Computed values

formula, space group, case, measured, method, remark, result
YCu3O4, Pm-3n, "neutral O interstitial, 32-atom cell", -, PBEsol, -, electronic density of states near the Fermi level (within about 0.4 eV) 0.395 states/eV per atom
IrNiCu2, P4mm, -, -, PBEsol, -, mean atomic volume 11.9 Å3/atom
Nb5TaGe4, P4/m, -, -, LDA, "doubtful: the average over energy may be far from the value at the Fermi level itself, and can even change the other way", electronic density of states near the Fermi level (within about 0.4 eV) 0.582 states/eV per atom
Pd4Ni2Ge2Si, Amm2, "(0 1 0) surface plane, 10.9 Å thick", -, PBEsol, -, surface energy per unit area 1.80 J/m^2
Y3Zr3TaN8, R-3m, -, -, HSE06, -, electronic density of states near the Fermi level (within about 0.4 eV) 0.161 states/eV per atom
MgSc2Br6, C2/m, "nanosheet, 1 monolayer", -, r²SCAN+D3(BJ), -, electronic density of states near the Fermi level (within about 0.2 eV) 0.649 states/eV per atom
SrPtAuSn2, -, "(100) film, about 9 Å thick (on the ordered crystal's own axes), with Ge for the outermost Sn", -, r²SCAN, -, calculated bandgap energy 0.00 eV
NbTe3, P2_1/m, -, -, rev-vdW-DF2, -, heat of formation -0.32 eV per atom
PdNi2Zn3, P4/mmm, "(110) surface, 3.9 Å film", -, SevenNet-l3i5 (machine-learned potential), -, surface energy per unit area 1.18 J/m^2
MoBr4, C2/m, "neutral vacant Br site (Va_Br) (site 2 of 3), calculated in a cell of 30 atoms", -, r²SCAN+rVV10, -, mean radial shift ⟨Δr⟩ of the defect's first neighbours (negative if inward) 0.225 Å; largest displacement magnitude among host-lattice atoms 0.261 Å
La2SnI2, P-3m1, "nanosheet, 1 monolayer", -, HSE06+D3, -, calculated smallest direct gap 0.785 eV
Fe3Ni3Pt8In2, Fmm2, -, -, OFR2, -, electronic density of states near the Fermi level (within about 0.4 eV) 0.689 states/eV per atom; spin polarisation near the Fermi level -40.42 %; maximum site-projected spin moment 3.191 μB
Mg2HgS3, Fdd2, "Cd substituting for Hg, 25% Cd", -, HSE06, -, calculated largest gap near EF 2.874 eV; calculated gap between the highest occupied and lowest unoccupied levels 2.874 eV
KTaO3, Pm-3m, "Sn at the Ta position (Sn_Ta), substitution level 1/8", -, r²SCAN, -, lattice constant a 4.003 Å; average bond length at the dopant site (6 nearest neighbors) 2.056 Å; volumetric strain based on volume per atom 0.929 %
Ti6ZnTe2, P-62m, "neutral Ti vacancy (11-fold site), 27-atom cell, from the pure elements", -, LDA, -, ΔEf 1.53 eV
L12 TiPt3, Pm-3m, "Bi substituting for Pt, 1 in 24", -, WC, -, electronic density of states near the Fermi level (within about 0.4 eV) 0.901 states/eV per atom
YCuAl2, C2/m, "Ta substituting for Y (20-fold site), 1 in 9", -, HSE06, doubtful: it includes the strain energy of another functional's geometry, substitution energy E_sub 2.92 eV
scheelite-type SrMoO4, I41/a, "Ni substituting for Mo, 1 in 4", -, r²SCAN+rVV10, -, calculated gap between the highest occupied and lowest unoccupied levels 0.476 eV
Sr2Pd4Zn3Al, P-4m2, "In at the Al position (In_Al), substitution level 1/4", -, r²SCAN, -, lattice constant a 4.339 Å; c lattice constant 10.55 Å; average bond length at the dopant site (4 nearest neighbors) 2.695 Å; volumetric strain based on volume per atom 0.971 %
ScAlO3 perovskite, Pnma, "Li at the Sc position (Li_Sc), substitution level 1/8", -, TM, "doubtful: the moment doesn't fit the electron count, so bands are partly filled on this k-mesh", total magnetic moment per cell 1.634 μB; maximum site-projected spin moment 0.348 μB
GeSbTe3, -, "Se at the Sb position (Se_Sb) in a sheet, substitution level 1/8", -, HSE06, -, electronic density of states near the Fermi level (within about 0.4 eV) 0.381 states/eV per atom
SrHSBr, P6_3mc, "(11-20) surface plane, 7.0 Å thick", -, HSE12s, -, VBM depth below vacuum 6.11 eV
NbNi5, F-43m, "W at the Nb position (W_Nb), substitution level 1/4", -, HSE06, -, electronic density of states near the Fermi level (within about 0.4 eV) 0.474 states/eV per atom
RbErO2, R-3m, -, volume = 16.66 Å³/atom (diffraction), MACE-MPA-0+D3(BJ) (machine-learned potential), -, mean atomic volume 16.7 Å3/atom
Sr2ZrTiO6, I4/m, "(100) surface, 11.2 Å film", -, r²SCAN, -, calculated smallest direct gap 3.412 eV
Li2CaGe, Fm-3m, "(1 1 0) surface plane, 6.9 Å thick", -, r²SCAN, -, calculated bandgap energy 0.00 eV
PdPS, Pbcn, "Se substituting for S, 1 in 16", undoped PdPS (Pbcn): band gap = 1.45 eV, TASK, -, calculated largest gap near EF 1.189 eV; calculated gap between the highest occupied and lowest unoccupied levels 1.189 eV
CaZnSbH, R3m, "S at the Sb position (S_Sb), substitution level 1/8", -, r²SCAN, -, lattice constant a 4.271 Å; c lattice constant 15.81 Å; average bond length at the dopant site (3 nearest neighbors) 2.562 Å; volumetric strain based on volume per atom -2.388 %
HfPd6In, P4/mmm, "neutral In-on-Pd antisite (next to 4 In and 8 Pd), 32-atom cell, from the pure elements", -, SOGGA, -, ΔEf -0.19 eV
Ag2CdSiS3Se, Cm, "I at the Se position (I_Se), substitution level 1/4", -, r²SCAN+rVV10, doubtful: it includes the strain energy of another functional's geometry, substitution energy E_sub 1.44 eV
LaFe2Ga9, P6/mmm, "neutral vacant Fe site (Va_Fe), 24-atom simulation cell, with respect to the elemental phases", -, HSE06, doubtful: it includes the strain energy of another functional's geometry, ΔEf -0.33 eV
Y2Sc3, I4/mmm, "W at the Sc position (W_Sc) (next to 8 Sc and 4 Y), substitution level 1/15", -, HSE06, -, electronic density of states near the Fermi level (within about 0.4 eV) 1.235 states/eV per atom